When NaScAg2Cl6 [R3, No. 146] (at 6 GPa) is calculated with hybrid DFT (HSE06), the a is 6.627 Å, the unit-cell edge length c is 16.77 Å, the D_calc is 3.878 g/cm³, the average nearest-neighbor distance is 2.476 Å, the minimum first-shell coordination distance d_min of Sc is 2.443 Å and the longest Sc bond length in the first coordination shell is 2.448 Å.

We ran MACE-MPA-0 (machine-learned potential) on BaMgF4 [Cmcm, No. 63] (+2% [010] uniaxial strain) and found that its V/N is 15.6 Å³/atom. Measurements on unstrained BaMgF4 (Cmc21) find a volume of 14.43 Å³/atom (10 K, diffraction).

We ran WC on Lu3Co2Zn [P4/mmm, No. 123] and found that its electronic DOS in a window of about ±0.2 eV centered on the Fermi energy is 0.566 states/eV per atom, its spin polarization ratio near the Fermi energy is 8.64 % and its largest atomic spin magnetic moment is 0.414 μ_B.

We ran DFT-PBEsol on MoFe2B4 [Immm] (+1% biaxial strain in the (001) plane) and found that its electronic DOS in a window of about ±0.2 eV centered on the Fermi energy is 0.539 states/eV per atom, its spin polarization ratio near the Fermi energy is -61.83 %, its largest atomic spin magnetic moment is 0.714 μ_B, its E_strain is 3.109 meV/atom and its ⟨σ∥⟩ (tension positive) is 6.144 GPa.